WC run on tetragonal ScPt2Au (space group P4/mmm) finished: energy of formation = -1.0 eV/atom
DFT-PBEsol run on monoclinic PdPtB (space group Cm) finished: longitudinal speed of sound in a polycrystal = 4.575 km/s, transverse speed of sound in a polycrystal = 1.865 km/s, elastic Debye temperature = 269.7 K
DFT (r2SCAN) run on tetragonal Cu6Fe2GeS8 (space group P-4m2) (remark: not the ground state) finished: net moment = 0.4 μB/atom
vdW-DF run on PtAu5 (space group C2/m) finished: density of states within about 0.2 eV of the Fermi level = 0.312 states/eV per atom
DFT (LDA) run on L21 FeCo2Ga, at 6 GPa finished: volume = 11 Å³/atom; vs measured: FeCo2Ga (Fm-3m) at ambient pressure: volume 11.80 Å³/atom (diffraction)
SevenNet-0 (machine-learned potential) run on LiHF2 (space group R-3m) finished: bulk modulus = 40 GPa
DFT-PBEsol run on monoclinic Sb2Se (space group C2/m) finished: density = 5.901 g/cm³, mean distance to the nearest neighbour = 2.737 Å, lattice constant a = 13.82 Å, lattice constant b = 4.012 Å, lattice constant c = 13.42 Å, β of the conventional cell = 102.8 °
DFT-PBEsol run on monoclinic AlInPSb (space group Pm) finished: energy of formation = -0.2 eV/atom
BEEF-vdW run on Ga5AlN3P3 (space group P3m1) finished: volume = 16 Å³/atom
DFT (r2SCAN) run on tetragonal KLaSn2O6 (space group I-42m), +2% biaxial strain in the (001) plane finished: volume = 14 Å³/atom
MACE-MPA-0 (machine-learned potential) run on tetragonal BeMnTe2 (space group I-42d) (remark: not the ground state) finished: bulk modulus = 48 GPa
DFT (r2SCAN) run on ZrSnSSe3, 2D slab, +2% uniaxial strain in its plane, at right angles to a shortest lattice vector, other dimensions held (remark: doubtful) finished: ionization energy = 6.3 eV